| crystal | symmetry | case | theory | volume per atom [A^3/atom] | lab value |
|---|---|---|---|---|---|
| NiAl5 | No. 123 | - | SevenNet-l3i5 (machine-learned potential) | 14.8 | - |
| rhombohedral Sb | R-3m | - | r²SCAN | 31.6 | volume 29.96 Å³/atom (4 K, diffraction) |
| NiBe | Pm-3m | - | GGA-PBE | 8.9 | - |
| alpha-germanium monotelluride | No. 160 | - | r²SCAN | 27.6 | GeTe (Fm-3m): volume 27.16 Å³/atom (diffraction) |
| MoWC2 | No. 187 | - | BLYP | 10.9 | - |
| LuTiH4 | No. 123 | - | GGA-PBE | 8.8 | - |
| zinc-blende ZnSe | F-43m | +1% uniaxial strain along [001] | GGA-PBEsol | 22.5 | unstrained ZnSe (F-43m): volume 22.76 Å³/atom (diffraction) |
| NiRu | No. 166 | - | optB88-vdW | 12.5 | - |
| B2 YRh | - | - | LDA | 18.8 | volume 19.77 Å³/atom (diffraction) |
| CuAu-ordered GaAlAs2 | No. 115 | - | AM05 | 22.9 | - |
| KScTe2 | No. 166 | - | GGA-PBEsol | 31.4 | - |
| GaSb (gallium(III) antimonide) | - | - | SevenNet-l3i5+D3(BJ) (machine-learned potential) | 27.5 | - |
| IrRhAl2 | No. 123 | - | RPBE | 13.8 | - |
| HfRu3 | No. 221 | - | PET-OMAD-S (machine-learned potential) | 14.8 | - |
| Ge2SiC | No. 115 | -1.5% (001) biaxial strain | r2SCAN+rVV10 | 16.1 | - |
| LiF (lithium fluoride) | - | - | r²SCAN | 7.9 | volume 8.17 Å³/atom (diffraction) |